InCuSi₂O₆ in #146, +0.5% biaxial strain in the (0001) plane by PBEsol -> strain energy per atom 0.589 meV/atom, mean in-plane normal stress in the tension-positive convention 2.229 GPa
VPd₅As (vanadium palladium arsenide) in #123 by PBEsol+DMFT -> computed E_gap 0.0 eV
WTiSi2 in Pmn21, -2.4% biaxial strain in the (010) plane by PET-MAD-S 1.6 (machine-learned potential) (remark: doubtful: it relaxed to a cell whose proportions differ from the given one's by over 8%) -> volume 14 Å^3/atom
Hf₅Zn₂Al intermetallic in #139 by r2SCAN -> volume 19 Å^3/atom
HfTi2Ni4Sb4 in Ama2, on the lattice of HfTi2Pt4Sb4 by r2SCAN -> computed lowest direct bandgap 0.647 eV
TiSb in P213 by TM -> volume 19 Å^3/atom [expt.: TiSb (P63/mmc): volume = 22.91 Å³/atom (diffraction)]
Mg₂Cd₂ZnO₅ (magnesium cadmium zinc oxide) in #8 by PBEsol -> mass density 5.186 g/cm3, mean distance to the closest neighbouring atom 2.012 Å, a-axis lattice constant 11.23 Å, lattice parameter b 3.343 Å, c lattice constant 8.244 Å, lattice angle β of the conventional cell 119.9 °
Ba₂Ca₂Zn₂AsPBi₂ in #8 by PBEsol -> heat of formation -0.9 eV atom⁻¹
Mg3IrAu2 in P4/mmm by PBEsol -> volume 16 Å^3/atom
Ag₃TlGa₂Te₆ (silver thallium gallium telluride) in #82 by PET-OMAD-S (machine-learned potential) -> elastic stiffness constant C44 21.57 GPa, Poisson's ratio (Hill) 0.345, longitudinal wave speed c_L in a polycrystal 3.215 km/s, polycrystalline transverse sound velocity 1.563 km/s, Debye temperature (elastic) 165.8 K
AgAlO2 in P63/mmc, +2.4% shear strain between [11-20] and [1-100] by PET-OMat-S (machine-learned potential) -> strain energy per atom 2.108 meV/atom, shear stress 2.467 GPa
Zr₅Mo intermetallic in #65, at 16 GPa by PBEsol -> near-Fermi-level density of states (DOS, window half-width ≈ 0.2 eV) 1.271 states/eV per atom